Simulation summary

[HSEsol] Ba4FeNiO8 (space group Pc), ε_biax = +1.5% in the (001) plane: max. atomic spin moment ms = 2.968 μB
[DFT (PBE)] Ni6MnO8 (space group R-3m), -0.5% biaxial strain in the (0001) plane (remark: doubtful): max. atomic spin moment ms = 2.762 μB, strain energy per atom = 0.440 meV/atom
[BLYP+U] MnBiS2Cl (space group C2/m), ε_biax = +3% in the (001) plane: max. atomic spin moment ms = 4.599 μB
[hybrid DFT (HSE06)] NaLa2FeO6 (space group R-3), ε_biax = +2% in the (11-20) plane: max. atomic spin moment ms = 2.844 μB
[B3LYP] MgFeF4 (space group Cmmm): max. atomic spin moment ms = 3.732 μB
[WC] Cu2MnSnS4 (copper manganese tin sulfide) (space group Fmm2): max. atomic spin moment ms = 4.315 μB; vs observed: Cu2MnSnS4 (I-42m): ordered moment = 4.28 μB (single crystal, for Mn, 2 K, single-crystal neutron diffraction)
[DFT (PBEsol)] TiCr3N4 (space group Pm-3m) (remark: not the ground state): max. atomic spin moment ms = 2.318 μB, vt (polycrystal) = 5.065 km s⁻¹, Debye temperature ΘD from the average sound velocity = 813.1 K
[PBE+U] Eu4HfAl15 (space group R-3m): max. atomic spin moment ms = 6.670 μB